First-principles data

1. CuSn₂Sb₃ (space group Cm), ε_biax = -0.5% in the (001) plane: GGA-PBEsol average volume per atom 30.8 A^3/atom
2. In₅GaP₅As (space group P3m1): GFN1-xTB (tight binding) average volume per atom 25.9 A^3/atom
3. Ti₃C₂Si (space group P6₃/mmc), ε_biax = +3% in the (101̄0) plane: PET-MAD-S 1.6 (machine-learned potential) average volume per atom 12.6 A^3/atom; vs experiment: unstrained Ti3C2Si (P63/mmc): volume = 11.96 Å³/atom (diffraction)
4. CaMg₂Ag₄ (space group I4/mmm): r2SCAN meta-GGA average volume per atom 20.3 A^3/atom
5. Y₄NiGa₃ (space group Imm2): GGA-PBEsol average volume per atom 22.2 A^3/atom
6. Sr₇Bi₃O₂ (space group I4/mmm): GGA-PBEsol average volume per atom 29.4 A^3/atom
7. Ge4S2SeTe (space group R3m), R3m order with 30% unlike pairs: r2SCAN meta-GGA average volume per atom 23.4 A^3/atom
8. SrAuIn₃ (space group I4mm): SevenNet-0 (machine-learned potential) average volume per atom 27.7 A^3/atom
9. LaInS₂ (space group R3̄m), ε_biax = +1.5% in the (0001) plane: PET-OMat-S (machine-learned potential) average volume per atom 29.7 A^3/atom
10. MnPt₃ (space group P4/mmm): GGA-PBEsol (remark: not the ground state) average volume per atom 14.5 A^3/atom; vs experiment: MnPt3 (Pm-3m): volume = 14.83 Å³/atom (diffraction)
11. Hf₄ZrRh (space group P4/mmm), uniaxial strain ∥ [001]: +1%: r²SCAN-L average volume per atom 20.9 A^3/atom
12. Ta₄Al₂CN (space group P3̄1m): r2SCAN meta-GGA average volume per atom 14.0 A^3/atom
13. HfNi₆Ge₆ (space group P6/mmm), ε_biax = -1.5% in the (0001) plane: HSE06 hybrid DFT average volume per atom 12.9 A^3/atom
14. FeCoMn₄ (space group P2₁/m): GGA-PBEsol (remark: doubtful) average volume per atom 10.5 A^3/atom
15. Mo₅Ge₃ (space group I4/mcm), uniaxial strain ∥ [001]: +0.75%: r2SCAN meta-GGA average volume per atom 15.1 A^3/atom
16. HfMnAuRh (space group F-43m): r2SCAN meta-GGA average volume per atom 16.8 A^3/atom
17. Cd₆S₂SeTe₃ (space group P3m1), uniaxial strain ∥ [0001]: -1%: r2SCAN meta-GGA average volume per atom 30.7 A^3/atom
18. Sn2SiGe2 (space group R3m): r2SCAN meta-GGA average volume per atom 27.0 A^3/atom
19. FeSbP (space group Pmn2₁): GGA-PBEsol average volume per atom 15.8 A^3/atom
20. InGaBi₂ (space group P4̄m2): GGA-PBEsol average volume per atom 34.8 A^3/atom
21. AgIn₈ (space group I4/mmm), pressure: 4 GPa: GGA-PBEsol average volume per atom 22.6 A^3/atom
22. Ta3N5 (space group Cmcm), -3% uniaxial strain along [100]: r2SCAN meta-GGA average volume per atom 12.7 A^3/atom; vs experiment: unstrained Ta3N5 (Cmcm): volume = 12.82 Å³/atom (diffraction)
23. B₅PAs₂Sb₂ (space group I4̄m2): GGA-PBEsol average volume per atom 14.8 A^3/atom
24. Ti₂RuSi₂ (space group P4/mbm), uniaxial strain ∥ [100]: -0.8%: GGA-PBEsol average volume per atom 14.2 A^3/atom
25. Hg₃Bi₂S₂Cl₈ (space group C2/m), ε_biax = +0.8% in the (100) plane: rev-vdW-DF2 average volume per atom 27.1 A^3/atom; vs experiment: unstrained Hg3Bi2S2Cl8 (C2/m): volume = 26.40 Å³/atom (293 K, diffraction)
26. TiSnO₄ (space group I4̄m2): SG4 average volume per atom 12.7 A^3/atom
27. A15 V₃Co, ε_biax = -2% in the (110) plane: PET-OMat-S (machine-learned potential) average volume per atom 12.3 A^3/atom
28. PbZnSn₂SeS₃ (space group Cm): GGA-PBEsol average volume per atom 23.5 A^3/atom
29. IrPtAg₂Al₄ (space group P4mm), uniaxial strain ∥ [100]: -1.5%: HSE06 hybrid DFT average volume per atom 15.1 A^3/atom
30. PbHg₂BeTe₄ (space group R3m): PET-OMAD-S+D3(BJ) (machine-learned potential) average volume per atom 32.1 A^3/atom
31. La₄Ni₆Rh₂SiGe₇ (space group I4̄2m): GGA-PBEsol average volume per atom 16.8 A^3/atom
32. Ca₄GeTe₂S₃ (space group C2), uniaxial strain ∥ [100]: -0.8%: GGA-PBEsol average volume per atom 25.5 A^3/atom